Calculated properties

Ag₂CdP₂S₆ (C2/c, monoclinic) by rVV10 => E_f -0.39 eV atom⁻¹
BaNiO₂ (Cmcm, orthorhombic) by GAM (remark: doubtful: it includes the strain energy of another functional's geometry) => E_f -1.44 eV atom⁻¹
AlFe₂Hf₂InIrRh (I2₁2₁2₁, orthorhombic) by rev-vdW-DF2 (remark: doubtful: it includes the strain energy of another functional's geometry) => E_f -0.60 eV atom⁻¹
InGaAl4N2P4 (Cm) by MACE-MPA-0 (machine-learned potential) => E_f -0.58 eV atom⁻¹
AgCo₆Cu (Pmm2, orthorhombic) by DFT (LDA) (remark: doubtful: it includes the strain energy of another functional's geometry) => E_f 0.28 eV atom⁻¹
GeS₂Se₂Sn (P1, triclinic) by rev-vdW-DF2 => E_f -0.31 eV atom⁻¹
GaMgPd (Pnma, orthorhombic) by DFT-r2SCAN => E_f -0.60 eV atom⁻¹
AsSbTe₃ (C2/m, monoclinic), 2D sheet, 1L by r2SCAN+D3(BJ) => E_f 0.06 eV atom⁻¹
CaYCuTe3 (P21/m) by BLYP (remark: doubtful: it includes the strain energy of another functional's geometry) => E_f -1.20 eV atom⁻¹
HfZr2S2Te2Se2 (Cm) by TM (remark: doubtful: it includes the strain energy of another functional's geometry) => E_f -1.31 eV atom⁻¹
Ca₂Cl₂S (R-3m, rhombohedral), 2D sheet, 1L by PBEsol+D3(BJ) (remark: doubtful: it includes the strain energy of another functional's geometry) => E_f -2.42 eV atom⁻¹
AsBa₄P₃Pt₈ (C222, orthorhombic) by DFT-r2SCAN => E_f -1.02 eV atom⁻¹
HfS₃Se₃SnTi (Cm, monoclinic) by GAM (remark: doubtful: it includes the strain energy of another functional's geometry) => E_f -0.59 eV atom⁻¹
LiSSb (P2₁/m, monoclinic) by DFT-HSE06 (remark: doubtful: it includes the strain energy of another functional's geometry) => E_f -0.80 eV atom⁻¹
Cu₂O₆Pb₃Sr (C2, monoclinic) by DFT-PBEsol => E_f -1.18 eV atom⁻¹
FeGa₃Sc₃Sn₂ (P-62m, hexagonal) by PET-OMat-S (machine-learned potential) => E_f -0.48 eV atom⁻¹
AlTa (P6₃/mmc, hexagonal) by PET-MAD-S 1.6 (machine-learned potential) => E_f -0.25 eV atom⁻¹; vs observed: AlTa (phase not stated): formation enthalpy = -19.2 kcal/mol, or -0.416 eV/atom (298 K)
Co4NiCu2 (R3m) by WC (remark: doubtful: it includes the strain energy of another functional's geometry) => E_f 0.08 eV atom⁻¹
Te₂Zr (R-3m, rhombohedral) by MACE-MPA-0 (machine-learned potential) (remark: doubtful: it includes the strain energy of another functional's geometry) => E_f -0.90 eV atom⁻¹; vs observed: Te2Zr (P-3m1): formation enthalpy = -294.1 kJ/mol (powder, 298.15 K, fluorine combustion calorimetry)
Sr2CuS2O (Immm) by vdW-DF-C09 => E_f -1.90 eV atom⁻¹
GaIn₅Se₅Te (Cm, monoclinic), 2D sheet, 1L by SCAN (remark: doubtful: it includes the strain energy of another functional's geometry) => E_f -0.55 eV atom⁻¹
Cl₂GeY₂ (P-3m1, trigonal) by MACE-MPA-0 (machine-learned potential) (remark: doubtful: it includes the strain energy of another functional's geometry) => E_f -1.74 eV atom⁻¹
In₄SSeTe₄ (Cm, monoclinic) by rVV10 => E_f -0.31 eV atom⁻¹
Hf₅Ru₆Ta (Immm, orthorhombic) by SG4 (remark: doubtful: it includes the strain energy of another functional's geometry) => E_f -0.70 eV atom⁻¹
Al₄AsP₃ (P3m1, trigonal) by MS-PBEl (remark: doubtful: it includes the strain energy of another functional's geometry) => E_f -0.66 eV atom⁻¹
CdHgMg₂Te₈Zn₄ (Amm2, orthorhombic) by DFT-r2SCAN => E_f -0.63 eV atom⁻¹
arsenopyrite-type RhSb₂ by DFT-HSE06 (remark: doubtful: it includes the strain energy of another functional's geometry) => E_f -0.67 eV atom⁻¹
AlIr₆Nb₂Si₃ (I4mm, tetragonal) by MACE-MPA-0 (machine-learned potential) => E_f -0.64 eV atom⁻¹
BiF₅Sr (C2/c, monoclinic) by SevenNet-l3i5 (machine-learned potential) => E_f -3.13 eV atom⁻¹
Sc6ZnAl5 (Cmmm) by MACE-MPA-0 (machine-learned potential) => E_f -0.44 eV atom⁻¹
La₄NiPd₂Pt (Pmm2, orthorhombic) by PET-OMat-S (machine-learned potential) => E_f -0.78 eV atom⁻¹
C₂Ga₁₃ (R-3m, rhombohedral) by DFT (LDA) (remark: doubtful: it includes the strain energy of another functional's geometry) => E_f 0.26 eV atom⁻¹